DFT results

* GeZr4O10 (space group I4/mmm), at 8 GPa: DFT (PBEsol) cell length a 3.514 Å, unit cell dimension c 24.88 Å, crystallographic density Dx 6.458 g/cm^3, ⟨dNN⟩ 2.145 Å, shortest center-to-vertex distance in the O coordination polyhedron 2.113 Å, longest O bond length in the first coordination shell 2.529 Å
* W3Ge2Si4 (space group Cm), at 4 GPa: r2SCAN meta-GGA mean atomic volume 13.7 Å³ per atom
* LiNbO3 (space group R3m): DFT (PBE) calculated min. direct gap 3.734 eV; vs measured: LiNbO3 (R3c): smallest direct gap = 4.12 eV (optical absorption)
* Mg3FeSi2O8 (space group Pmc21), +0.75% uniaxial strain along [010]: r2SCAN meta-GGA mean atomic volume 10.5 Å³ per atom
* Mg3P2 (space group P-3m1): vdW-DF-C09 mean atomic volume 19.7 Å³ per atom; vs measured: Mg3P2 (Pn-3m): volume = 20.75 Å³/atom (diffraction)
* Ba2SeS (space group P4/mmm), +2.4% biaxial strain in the (001) plane: B3PW91 calculated min. direct gap 3.379 eV
* SrHfS3 (space group P3m1): r2SCAN meta-GGA hole effective mass (harmonic mean over directions) 0.693 m₀
* HfTiV2O8 (space group Pm), +2.4% biaxial strain in the (010) plane: DFT (PBEsol) mean atomic volume 17.4 Å³ per atom
* In3Ga2As2Sb3 (space group Cm), -1.5% uniaxial strain along [100]: DFT (PBEsol) mean atomic volume 29.2 Å³ per atom
* Al3NPSb (space group Cm), +1.5% uniaxial strain along [100]: DFT-LDA mean atomic volume 18.2 Å³ per atom
* AuBr (space group I41/amd), at 4 GPa: AM05 hole effective mass (harmonic mean over directions) 0.221 m₀
* NaCl-type RbBr, at 4 GPa: GW (G0W0@PBE) calculated min. direct gap 7.098 eV; vs measured: RbBr (rock salt, Fm-3m) at ambient pressure: band gap = 7.2 eV (mostly low-temperature values)